DFT results

Mn2TiTe4 (C2/m) by r2SCAN+rVV10 => volume 25.5 Å³/atom
Gd3 O6 Y1 (No. 148) by r2SCAN meta-GGA => volume 15.6 Å³/atom
Mg2PN3 (Cmc21) by r2SCAN+rVV10 => volume 10.7 Å³/atom; vs experiment: volume 10.87 Å³/atom (diffraction)
rock salt GaTe by r2SCAN meta-GGA => volume 25.1 Å³/atom; vs experiment: GaTe (C2/m): volume 29.94 Å³/atom (diffraction)
Ag1 As2 La1 Zn1 (No. 156) by r2SCAN+rVV10 => volume 22.5 Å³/atom
Au3 Hg2 In3 Te8 (No. 81) by r2SCAN+rVV10 => volume 33.3 Å³/atom
Ca2Fe2Ge2N (C2/m) by r2SCAN meta-GGA => volume 16.9 Å³/atom
Al3 Ru1 Sc2 (No. 194) by DFT (PBEsol) => volume 16.9 Å³/atom
fergusonite HoNbO4 by r2SCAN+rVV10 => volume 12.0 Å³/atom
Bi4GeSe7 (P-3m1) by HSE06+D3 => volume 26.3 Å³/atom
Ta4BS5 (C2/m) by r2SCAN meta-GGA => volume 17.6 Å³/atom
Al3 N4 Ti1 (No. 221) by DFT (PBEsol) => volume 8.6 Å³/atom